Simulation summary

HSE06 gives the cesium gold indium bromide Cs2AuInBr6 (space group I4/mmm, tetragonal) a calculated bandgap energy of 1.71 eV.

PET-OMAD-S (machine-learned potential) predicts that the rubidium osmium oxide RbOs2O6 (space group Fd-3m, cubic) has a volume per atom of 14.4 Å³/atom. Experimentally, it has a volume of 14.37 Å³/atom (300 K, diffraction).

PET-OMat-S (machine-learned potential) gives Cs2LiBiCl6 (space group P4/mmm) a lowest zone-centre optic mode frequency (negative when imaginary) of -125.0 cm-1.

GGA-PBE gives SOD-magnesia ((001) biaxial strain, ε = -1%) a volume per atom of 14.6 Å³/atom. In experiments on unstrained MgO (Fm-3m), the volume is 9.33 Å³/atom (diffraction).

LDA gives platinum monogermanide (PtGe) (space group P213, cubic) a density of electronic states g(E) within roughly 0.2 eV on either side of the Fermi level of 0.307 states/eV per atom.

r²SCAN+rVV10 predicts that InB2N2Sb (space group P3m1) (at 1.5 GPa) has a volume per atom of 11.9 Å³/atom.

GGA-PBE predicts that the calcium hafnium gold antimonide CaHfAu8Sb4 (space group C2/m, monoclinic) has a mean distance between the calcium site and the 16 closest atoms of 3.514 angstrom.

rev-vdW-DF2 predicts that Ta5NbC6 (space group Pmmm) has a density of electronic states g(E) within roughly 0.4 eV on either side of the Fermi level of 0.315 states/eV per atom.

GGA-PBEsol predicts that the iron nickel oxide FeNiO2 (space group P3m1, trigonal) has a net magnetization of 1.50 μB/atom.

r²SCAN+D3(BJ) predicts that CaCs2H2Cl2 (space group P4/mmm, tetragonal) (lattice parameters set to Rb2CaH2Cl2 values) has an average nearest-neighbor distance ⟨dNN⟩ of 2.695 angstrom and a mean distance between the cesium site and the 8 closest atoms of 3.267 angstrom.

GGA-PBE predicts that PbTi2ZrO6 (space group R32) has a lattice parameter a of 5.618 angstrom, a unit-cell parameter c of 13.31 angstrom, a density ρ of 6.709 g/cc and an average nearest-neighbor distance ⟨dNN⟩ of 2.049 angstrom.

r²SCAN predicts that TaSbO5 (space group Pm) (remark: doubtful: it includes the strain energy of another functional's geometry) has a heat of formation of -2.26 eV/atom.

PBE+U predicts that the lithium vanadium zinc oxide Li3V3ZnO8 (space group C2/m, monoclinic) has a heat of formation of -2.30 eV/atom.

LDA gives the W-Mo-Co compound W3Mo3Co7 (space group R3m, rhombohedral) (remark: doubtful) a largest local spin magnetic moment μ_spin of 0.469 μ_B.

PET-MAD-S 1.6 (machine-learned potential) gives the zirconium niobium phosphide ZrNbP (space group Pnma, orthorhombic) ((001) biaxial strain, ε = +1.2%) a volume per atom of 17.4 Å³/atom. Experimentally, unstrained ZrNbP (Pnma) has a volume of 17.08 Å³/atom (diffraction).

PET-OMAD-S (machine-learned potential) predicts that Zr2HfCN2 (space group P3m1, trigonal) has a heat of formation of -1.68 eV/atom.

GGA-PBEsol gives the Nb-Ru-Rh-Co compound NbRuRhCo (space group Pmmm, orthorhombic) ((001) biaxial strain, ε = +4.5%) a lattice parameter a of 3.897 angstrom, a cell length b of 3.935 angstrom, a unit-cell parameter c of 3.653 angstrom, a density ρ of 10.55 g/cc, an average nearest-neighbor distance ⟨dNN⟩ of 2.671 angstrom and a shortest Ru–neighbor distance in the first coordination shell of 2.671 angstrom.

r²SCAN gives HfSi2N4 (space group Cc, monoclinic) a volume per atom of 10.7 Å³/atom.

GGA-PBE predicts that the tantalum molybdenum platinum silicide TaMoPt4Si6 (space group Pm, monoclinic) (under uniaxial strain of +0.8% in the [001] direction) has a lattice parameter a of 5.527 angstrom, a cell length b of 3.542 angstrom, a unit-cell parameter c of 9.366 angstrom, a density ρ of 11.10 g/cc, an average nearest-neighbor distance ⟨dNN⟩ of 2.464 angstrom and a shortest Ta–neighbor distance in the first coordination shell of 2.585 angstrom.

SevenNet-0+D3(BJ) (machine-learned potential) predicts that Sb2SSeI2 (space group Pmn21, orthorhombic) has a volume per atom of 30.1 Å³/atom.

GGA-PBE gives the scandium aluminum nitride Sc2AlN3 (space group I4/mmm, tetragonal) (under uniaxial strain of +3% in the [110] direction) a lowest zone-centre optic mode frequency (negative when imaginary) of -175.6 cm-1.

GGA-PBEsol predicts that Ba2HfTe4 (space group I4/mmm) (+2.4% biaxial strain in the (001) plane, other dimensions held) has an average nearest-neighbor distance ⟨dNN⟩ of 2.991 angstrom, a shortest Te–neighbor distance in the first coordination shell of 2.811 angstrom and a longest Te–X distance (X = first-shell neighbor) of 2.872 angstrom.

GGA-PBE gives Al4SbAs3 (space group P-43m, cubic) a heat of formation of -0.38 eV/atom.

Tersoff (force field) gives GeSi2 (space group P3m1, trigonal) (ε_biax = -2.4% in the (11-20) plane, all other strains zero) a strain energy Es of 17.52 meV/atom and a mean in-plane normal stress in the tension-positive convention of -5.901 GPa.

GGA-PBEsol gives the lead zinc sulfide PbZn5S6 (space group P3m1, trigonal) a density ρ of 4.766 g/cc, an average nearest-neighbor distance ⟨dNN⟩ of 2.358 angstrom, a lattice parameter a of 3.826 angstrom, a unit-cell parameter c of 19.97 angstrom and a mean distance between the lead site and the 4 closest atoms of 2.791 angstrom.

LDA gives the molybdenum tungsten selenide MoWSe4 (space group P-6m2, hexagonal) a heat of formation of -0.67 eV/atom.

GGA-PBE gives the calcium cadmium oxide CaCdO2 (space group P4/mmm, tetragonal) a calculated lowest direct bandgap of 1.067 eV. In the lab, Cd0.5Ca0.5O (alloy, Fm-3m) shows an optical gap of 2.83 eV.

GGA-PBEsol gives Fe2CoPd (space group Pmmm) (-1.5% biaxial strain in the (010) plane, other dimensions held) an average nearest-neighbor distance ⟨dNN⟩ of 2.423 angstrom, a shortest Co–neighbor distance in the first coordination shell of 2.426 angstrom and a longest Co–X distance (X = first-shell neighbor) of 2.890 angstrom.

PBE+D3(BJ) gives the hafnium tin sulfide HfSnS4 (space group C2/m, monoclinic) a density of electronic states g(E) within roughly 0.4 eV on either side of the Fermi level of 0.096 states/eV per atom.

r²SCAN+D3(BJ) predicts that In2Ga2SSe3 (space group P3m1) has a calculated bandgap energy of 1.07 eV.

GGA-PBE gives GeZr3O8 (space group C222, orthorhombic) an isotropic shear modulus μ (Hill approximation) of 45.82 GPa and an aggregate Young's modulus Y (VRH) of 126.1 GPa.

MACE-MPA-0 (machine-learned potential) predicts that Ga4In4Sb3As5 (space group P3m1, trigonal) has a second-order elastic constant C44 of 21.03 GPa, a νH of 0.296, an estimated Vickers hardness (empirical correlation) of 3.505 GPa, a longitudinal wave velocity of the polycrystalline aggregate of 3.901 km s⁻¹, a vt (polycrystal) of 2.100 km s⁻¹ and a Debye temperature derived from elastic moduli of 226.8 K.